Simulation summary

With HSE06 hybrid DFT, we obtain for C (Fd-3m) a calculated minimum direct band gap of 7.027 eV. Experiment gives it a smallest direct gap of 7.3 eV (diamond, Γ25'v to Γ15c).
Calculations on Ca3PCl3 (Pm-3m) (+3% biaxial strain in the (001) plane) with DFT-LDA yield an average volume per atom of 26 Å3/atom. When unstrained Ca3PCl3 (Pm-3m) is measured, the volume is 26.22 Å³/atom (diffraction).